Rb2In3 (I4/mmm): theory against experiment

### Lattice constant c
| source | value | notes |
|---|---|---|
| HSE06 hybrid DFT | 16.08 Å | calculated |
| measured | 15.899 Å | X-ray diffraction |

### Lattice constant a
| source | value | notes |
|---|---|---|
| HSE06 hybrid DFT | 6.932 Å | calculated |
| measured | 6.873 Å | X-ray diffraction |